Simulation summary

Within DFT-PBEsol, MgZnSe2 (space group P3m1) (-1% biaxial strain in the (0001) plane) is found to have a bulk modulus of 58 GPa.

Within PET-OMAD-S (machine-learned potential), MgZn2Se2Te (space group P3m1) is found to have an elastic constant C44 of 15.21 GPa, a Poisson's ratio (Hill average) of 0.334, a longitudinal speed of sound in a polycrystal of 3.999 km/s, a transverse speed of sound in a polycrystal of 1.998 km/s and an elastic Debye temperature of 226.4 K.

CdZn2Se2Te (space group P3m1) was studied in DFT-PBEsol, where its lattice constant a equals 4.192 Å, its lattice constant c equals 10.29 Å, its density equals 5.604 g/cm³ and its mean distance to the nearest neighbour equals 2.493 Å.

Within GW (G₀W₀@PBE), Ga2InP3 (space group P3m1) is found to have a calculated band gap of 1.72 eV.

In the lab, MoC (hexagonal) shows a resistivity of 50 μΩ cm. In the lab, MoC (phase not stated) shows a resistivity of 49 μΩ cm (293 K) and an electron–phonon coupling constant of 0.67. gamma-molybdenum monocarbide (space group P-6m2) was studied in DFT (r2SCAN), where its resistivity from phonons at 300 K (in the basal plane) equals 7.846 μΩ cm, its resistivity from phonons at 300 K (along c) equals 10.09 μΩ cm, its electron-phonon coupling constant λ equals 0.182 and its electrons' mean free path at 300 K equals 22.63 nm.

Within DFT-PBEsol, InBN2 (space group P-4m2) is found to have an elastic constant C13 of 155.2 GPa, an elastic constant C33 of 429.6 GPa, an elastic constant C44 of 119.2 GPa, a Poisson's ratio (Hill average) of 0.278, a longitudinal speed of sound in a polycrystal of 7.595 km/s and a transverse speed of sound in a polycrystal of 4.209 km/s.

MoSiC2 (space group P-4m2) was studied in DFT-PBEsol (remark: without LO-TO splitting), where its highest zone-center phonon equals 721 cm-1.

In experiments on GaN (P63mc), the volume is 11.52 Å³/atom (diffraction). Within DFT-PBEsol, wurtzite GaN (space group P63mc) is found to have a volume of 11.4 Å³/atom.

Ta2CuAl5 (space group P4/mmm) was studied in DFT-PBEsol, where its bulk modulus equals 141 GPa.

CdZnSSe (space group P3m1) was studied in DFT-PBEsol, where its volume equals 23.6 Å³/atom.

Within DFT-PBEsol, WVC2 (space group P-6m2) is found to have a bulk modulus of 349 GPa.

As measured, unstrained AlAs (F-43m) has a shear modulus of 42.4 GPa and a Young's modulus of 116 GPa. zinc blende aluminum arsenide (space group F-43m) (-0.8% biaxial strain in the (110) plane) was studied in DFT-PBEsol, where its hole mass (harmonic mean over directions) equals 0.236 m_e, its shear modulus (Hill average) equals 39.99 GPa, its Young's modulus (Hill average) equals 102.0 GPa, its energy relative to the unstrained cell equals 1.383 meV/atom and its mean in-plane stress, positive in tension equals -1.203 GPa.

CaZn2As2 (space group P-3m1) was studied in DFT-PBEsol, where its hole mass (harmonic mean over directions) equals 0.142 m_e.

InAl2N3 (space group P3m1) (+1.5% biaxial strain in the (0001) plane) was studied in DFT-PBEsol, where its lattice constant a equals 3.276 Å, its lattice constant c equals 7.955 Å, its density equals 4.735 g/cm³, its mean distance to the nearest neighbour equals 1.929 Å, its shortest distance from N to its first shell of neighbours equals 1.864 Å and its longest distance from N to its first shell of neighbours equals 2.172 Å.

Within DFT-PBEsol, MgGeS3 (space group R-3) is found to have a volume of 18.8 Å³/atom.

Si4Ge3C (space group P-43m) was studied in DFT-PBEsol, where its volume equals 17.9 Å³/atom.

2H-tin disulfide (space group P-3m1) (+1% biaxial strain in the (0001) plane) was studied in optB86b-vdW, where its hole mass (harmonic mean over directions) equals 0.573 m_e, its energy relative to the unstrained cell equals 1.896 meV/atom and its mean in-plane stress, positive in tension equals 1.368 GPa.

In experiments on unstrained ZrMo2 (Fd-3m), the volume is 18.36 Å³/atom (diffraction). Within DFT-PBE, C15 ZrMo2 (space group Fd-3m) (+1.2% biaxial strain in the (001) plane) is found to have a volume of 18.5 Å³/atom.

Experiment gives InSb (F-43m) a Poisson's ratio of 0.298 (isotropic average of measured elastic constants), a longitudinal speed of sound of 3.59 km/s (293 K), a transverse speed of sound of 1.91 km/s (293 K) and a Debye temperature of 202 K. indium antimonide-I was studied in DFT-PBEsol, where its Poisson's ratio (Hill average) equals 0.294, its longitudinal speed of sound in a polycrystal equals 3.505 km/s, its transverse speed of sound in a polycrystal equals 1.892 km/s and its elastic Debye temperature equals 192.8 K.

When NiAl (Pm-3m) is measured, the volume is 11.96 Å³/atom (diffraction). Within DFT (LDA), NiAl (space group R-3m) is found to have a volume of 12.2 Å³/atom.

Experimentally, unstrained LaAuGe (P63mc) has a volume of 23.45 Å³/atom (diffraction). LaAuGe (space group P63mc) (+1.5% biaxial strain in the (0001) plane) was studied in DFT (r2SCAN), where its volume equals 24.2 Å³/atom.

Within DFT-PBEsol, magnesium germanium nitride (space group R-3m) (+1.5% biaxial strain in the (0001) plane) is found to have an elastic constant C33 of 400.0 GPa, an elastic constant C44 of 124.9 GPa, an energy relative to the unstrained cell of 7.014 meV/atom, a mean in-plane stress, positive in tension of 7.740 GPa, a Poisson's ratio (Hill average) of 0.191 and a longitudinal speed of sound in a polycrystal of 8.191 km/s.

Within DFT-PBEsol, InAl2P2As (space group I-4m2) is found to have a lowest optical phonon at the zone centre (negative if imaginary) of 77.36 cm⁻¹, a mean lattice thermal conductivity at 300 K of 25.63 W/(m K), a lattice thermal conductivity across the c axis at 300 K of 30.06 W/(m K), a mean lattice thermal conductivity at 300 K with a single isotope of each element of 25.69 W/(m K), a mean electronic relative permittivity of 9.574 and a long-wavelength refractive index (mean over directions) of 3.094.

Within PET-OMAD-S (machine-learned potential), BaMg2Sb2 (space group C2/m) is found to have a bulk modulus of 37 GPa.

anti-CdI2-type silver subfluoride was studied in DFT-PBEsol, where its density of states within about 0.2 eV of the Fermi level equals 0.124 states/eV per atom, its Drude plasma energy (mean over directions) equals 4.706 eV, its Drude plasma energy (in the basal plane) equals 5.457 eV, its Drude plasma energy (along c) equals 2.623 eV, its resistivity times mean free path, ρλ (mean over directions) equals 22.72 10⁻¹⁶ Ω m² and its resistivity times mean free path, ρλ (in the basal plane) equals 16.98 10⁻¹⁶ Ω m².

In experiments on unstrained NbN (P-6m2), the volume is 10.44 Å³/atom (diffraction). WC-type niobium nitride (+2% uniaxial strain along [11-20]) was studied in DFT-PBEsol, where its volume equals 10.8 Å³/atom.

Within DFT-PBE, WSiC2 (space group P6_3mc) is found to have a calculated band gap of 0.00 eV.

B2AsSb (space group R3m) (at 8 GPa) was studied in rSCAN, where its volume equals 14.9 Å³/atom.

In the lab, SnO2 (P42/mnm) shows a band gap of 3.5 eV (rutile). rutile SnO2 (space group P42/mnm) was studied in DFT (LDA), where its calculated band gap equals 0.81 eV.

In experiments on MgCO3 (R-3c), the volume is 9.30 Å³/atom (diffraction). Within DFT-PBE, calcite-type magnesium carbonate is found to have a volume of 9.9 Å³/atom.

β-cristobalite silica (space group I-42d) was studied in GLLB-SC, where its hole mass (harmonic mean over directions) equals 3.350 m_e.

ZnGeN2 (space group R-3m) was studied in PET-MAD-S 1.6+D3(BJ) (machine-learned potential), where its lowest optical phonon at the zone centre (negative if imaginary) equals 108.0 cm⁻¹.